HSE06@PBE gives Bi1 Cl2 F2 Na1 (#99) a calculated max. energy gap near E_F of 3.965 eV and a calculated gap between the highest occupied and lowest unoccupied levels of 3.965 eV. DFT-PBE predicts that L12 HfAl3 (Pm-3m) (remark: doubtful: it includes the strain energy of another functional's geometry) has a formation energy per atom of -0.36 eV atom⁻¹. As measured, HfAl3 (I4/mmm) has a formation enthalpy of -148 kJ/mol (give or take 0.021, at 300 K, by direct drop calorimetry). DFT-PBEsol gives the neutral v_Si defect in Ge1 Ru4 Si3 (#146) (32-atom cell) a calculated gap between the highest occupied and lowest unoccupied levels of 0.000 eV. DFT-PBEsol predicts that a neutral B vacancy in w-BN (P63mc) (36-atom cell) has a mean outward displacement of first-shell atoms from the defect site of 0.146 Å and a maximum change in position of a host atom of 0.149 Å. rVV10 predicts that the neutral v_W defect (next to 2 S and 4 Se) in Mo3 S3 Se7 W2 (#8) (30-atom cell, from the pure elements) (remark: doubtful: it relaxed to a cell whose proportions differ from the given one's by over 8%) has a defect formation energy of 4.50 eV. LAK predicts that Zr3TaC4 (Pm-3m) (remark: doubtful: it includes the strain energy of another functional's geometry) has a formation energy per atom of -0.91 eV atom⁻¹. DFT-PBEsol gives a neutral Zr-on-Al antisite (next to 8 Al, 3 W and 1 Zr) in ZrWAl6 (C2/m) (under +1% of biaxial strain in the (001) plane ({101} on the underlying tetragonal axes), 24-atom cell) a N(E) within ~0.4 eV of E_F of 0.372 states/eV per atom. DFT-PBEsol predicts that Se2 Sn3 Te1 (#164) has a lattice parameter a of 4.286 Å and a c-axis length of 10.49 Å. DFT-PBE gives C5 Mo6 (#12) a lattice parameter a of 5.356 Å, a b lattice parameter of 9.334 Å, a c-axis length of 5.313 Å, a density ρ of 8.442 g cm⁻³, a mean nearest-neighbour distance of 2.077 Å and an angle between the a and c axes of the conventional cell of 109.7 degrees. DFT-PBE gives the (001) face of iron (Fe) (#225) (13.6 Å film) (remark: doubtful: it includes the strain energy of another functional's geometry) a surface formation energy of 3.56 J/m². In experiments on Fe (Im-3m), the mean surface energy is 1.95 J/m². DFT-PBEsol predicts that a (001) film of C3 Hf1 Ta2 (about 10 Å thick ({110} on the underlying cubic axes), with Al for the outermost Ta) has a N(E) within ~0.2 eV of E_F of 0.523 states/eV per atom. DFT-PBEsol predicts that the neutral Al_Ti defect in Al12 Mo1 Ti2 W1 (#139) (32-atom cell, from the pure elements) has a defect formation energy of 3.12 eV. vdW-DF predicts that the neutral Hᵢ defect in ε-dititanium nitride (24-atom cell) has a N(E) within ~0.4 eV of E_F of 0.480 states/eV per atom. DFT-PBE predicts that the neutral v_As defect (next to 3 Ga and 1 In) in Al1 As4 Ga2 In1 (#156) (32-atom cell) (remark: doubtful) has a net magnetic moment of the simulation cell (spin only) of 0.011 μB and a largest on-site spin moment of 0.001 μB. rev-vdW-DF2 predicts that a sheet of NbW3S4Se4 (Cm) (2 layers) has a work function Φ of 5.79 eV. DFT-PBEsol gives the neutral v_S defect in anhydrite (calcium sulfate) (#63) (36-atom cell, from the pure elements) a defect formation energy of 13.95 eV. DFT-PBE predicts that the (001) surface of CoAs2 (P21/c) (10.6 Å film) has a work function Φ of 4.55 eV. DFT-PBE gives Be4 S1 Se3 (#215) a calculated electronic band gap of 2.61 eV. SCAN gives a sheet of MoW2S6 (Cm) (1 layer) a calculated direct band gap of 1.802 eV. DFT-PBE predicts that the (101̄0) face of Cu1 Nb1 (#194) (10.3 Å film) has a N(E) within ~0.2 eV of E_F of 0.773 states/eV per atom. DFT-PBEsol gives the neutral Mo_W defect in Mo2 N4 Ta1 W1 (#156) (32-atom cell, from the pure elements) a defect formation energy of -0.53 eV. DFT-PBE predicts that Co1 Mo1 Si1 (#216) has a largest on-site spin moment of 0.352 μB. DFT-PBE gives a sheet of Al1 H1 S2 a CBM depth below vacuum of 3.42 eV. DFT-PBEsol predicts that As2 K2 Ni1 (#63) has an arithmetic mean of the Voigt and Reuss shear moduli of 13.19 GPa, a modulus of elasticity (Hill average) of 33.38 GPa, a Hill-averaged Poisson ratio of 0.266, an isotropic aggregate V_P of 3.342 km/s, a speed of sound (shear waves, polycrystal) of 1.888 km/s and a θ_D from the mean sound velocity of 211.7 K. r2SCAN+rVV10 predicts that lead bromide (PbBr₂) (#62) has a mean atomic volume of 35.7 A^3/atom. DFT-PBEsol predicts that the (100) surface of ScVB2 (Pmn21) (6.1 Å film) has a mean nearest-neighbour distance of 1.995 Å, a slab thickness d between the centres of the outermost atoms of 5.085 Å and a closest atom–atom distance of 1.705 Å. EAM (force field) gives a neutral Pd vacancy in Pd (Fm-3m) (27-atom cell, from the pure elements) a defect formation energy of 1.49 eV. Measurements on Pd (fcc, Fm-3m) find a vacancy formation energy of 1.85 eV. PBE+D3(BJ) gives a sheet of nickel bromide (NiBr₂) (#166) (1 layer) a mean nearest-neighbour distance of 2.533 Å, a vertical height h between the lowest and highest atoms of 2.829 Å and a lattice parameter a of 3.639 Å. MACE-MPA-0 (machine-learned potential) gives the Ni_Cu defect in stannite Cu₂ZnGeTe₄ (1 in 8) a substitution energy E_sub of 0.29 eV. PET-OMAD-S (machine-learned potential) predicts that the neutral W_Se defect in Nb1 S3 Se1 W1 (#156) (24-atom cell, from the pure elements) (remark: doubtful: it includes the strain energy of another functional's geometry) has a defect formation energy of 4.30 eV. DFT-PBEsol gives the (10-10) surface of PbSnS2 (R-3m) (7.3 Å film) a calculated direct band gap of 0.872 eV. DFT-PBEsol gives Pt2 Si4 Ti1 Zr1 (#6) a N(E) within ~0.4 eV of E_F of 0.473 states/eV per atom.